C8H20ClCrNO3 (C2): theory against experiment

Volume: calculated: r2SCAN+rVV10 8.32 Å³/atom | experiment: 9.23 Å³/atom (296 K, diffraction)